Computed values

| compound | space group | system | theory | remark | result | experimental value |
|---|---|---|---|---|---|---|
| Au1 Bi2 Tl1 | P4/mmm, tetragonal | - | PET-OMAD-S (machine-learned potential) | - | elastic constant C11 66.37 GPa; elastic constant C12 67.81 GPa; elastic constant C13 57.42 GPa; elastic constant C33 63.88 GPa; elastic constant C44 9.87 GPa | - |
| Ag1 Au1 Pd1 Sn1 | R-3m, rhombohedral | - | MACE-MPA-0 (machine-learned potential) | - | volume 18.4 Å³ per atom | - |
| montroydite (HgO) | Pnma | +1.5% shear strain between [001] and [100] | MACE-MPA-0+D3(BJ) (machine-learned potential) | - | energy relative to the unstrained cell 0.098 meV/atom; shear stress 0.124 GPa | - |
| ordered Mg2Sn0.5Si0.5O4 | F-43m, cubic | biaxially strained by -1.5% in the (001) plane | MACE-MPA-0 (machine-learned potential) | - | volume 10.6 Å³ per atom | - |
| B2 Ba1 O7 Sc2 | R32, rhombohedral | - | PBEsol | - | volume 17.5 Å³ per atom | - |
| Al1 N1 | P63/mmc, hexagonal | - | MEAM (force field) | - | bulk modulus 240 GPa | Al1 N1 (wurtzite, P63mc): bulk modulus = 210 GPa (300 K, adiabatic, derived from single-crystal stiffnesses) |
| S2 Se1 Zn3 | P3m1, trigonal | - | PBE+D3 | - | electron effective mass 0.14 electron masses | - |
| ordered SnS0.25Se0.75 | P4/mmm, tetragonal | - | PBE | - | volume 26.9 Å³ per atom | - |
| Ag1 In3 | I4/mmm, tetragonal | - | LDA | - | volume 21.9 Å³ per atom | - |
| ordered In0.5Ga0.5P | P3m1, trigonal | biaxially strained by -0.75% in the (10-10) plane | HSE06@PBE | - | theoretical smallest direct gap 1.305 eV | unstrained In0.5Ga0.5P (alloy, F-43m): band gap = 1.98 eV |
| As1 Nb3 P2 | Imm2, orthorhombic | uniaxial [100] strain of -1% | PBE | - | volume 16.5 Å³ per atom | - |
| Ba2 Cu3 La1 O7 | Pmmm, orthorhombic | biaxially strained by +2% in the (001) plane | PET-MAD-S 1.6 (machine-learned potential) | - | energy relative to the unstrained cell 8.769 meV/atom; mean in-plane stress, positive in tension 4.985 GPa | - |
| As2 Cu3 I2 Ta1 | Cmm2, orthorhombic | under 3 GPa pressure | PBEsol | - | lowest optical phonon at the zone centre (negative if imaginary) 50.69 cm⁻¹ | - |
| 1T-HfSe2 | P-3m1 | +1.6% uniaxial strain along [11-20], other dimensions held | PBE+D3(BJ) | - | lowest optical phonon at the zone centre (negative if imaginary) 95.84 cm⁻¹ | - |
| Hf1 Ta2 | Fd-3m, cubic | - | r2SCAN | without LO-TO splitting | highest zone-center phonon 229 cm⁻¹ | - |
| Ca2 Ge2 Mg1 Pb1 | P-4m2, tetragonal | biaxially strained by +2.4% in the (110) plane | revPBE | - | energy relative to the unstrained cell 7.828 meV/atom; mean in-plane stress, positive in tension 1.689 GPa | - |
| Ba2 Cu3 O8 Y1 | P4/mmm, tetragonal | -3% biaxial (001) strain at constant perpendicular cell length | SevenNet-l3i5 (machine-learned potential) | - | energy relative to the unstrained cell 26.28 meV/atom; mean in-plane stress, positive in tension -11.79 GPa | - |
| CuSbS2 | C2/c | - | HSE06 | - | theoretical band gap 1.83 eV | CuSbS2 (Pnma): optical gap = 1.4 eV (taken as an indirect edge, at an unstated temperature, by diffuse reflectance, on a powder) |
| S1 Te1 W1 | P-6m2, hexagonal | - | PBE+D3(BJ) | - | volume 20.5 Å³ per atom | - |
| Re1 S1 Se1 | P-3m1, trigonal | - | r2SCAN+rVV10 | - | volume 18.9 Å³ per atom | - |
| ordered AgCl0.5Br0.5 | R-3m, rhombohedral | biaxially strained by +3% in the (0001) plane | PBE0@PBE | - | theoretical smallest direct gap 2.816 eV | - |
| Cd1 O4 Sn3 | P4mm, tetragonal | - | MACE-MPA-0 (machine-learned potential) | doubtful: it includes the strain energy of another functional's geometry | formation energy -1.27 eV per atom | - |
| Pd4PbSi | Pmmn | on the lattice of Pd4GeSi | r2SCAN | - | density of states within about 0.4 eV of the Fermi level 0.387 states/eV per atom | - |
| Se1 Te1 W1 | - | two-dimensional structure, both in-plane lattice constants changed by +1.2% | HSE06@PBE | - | theoretical smallest direct gap 1.603 eV | - |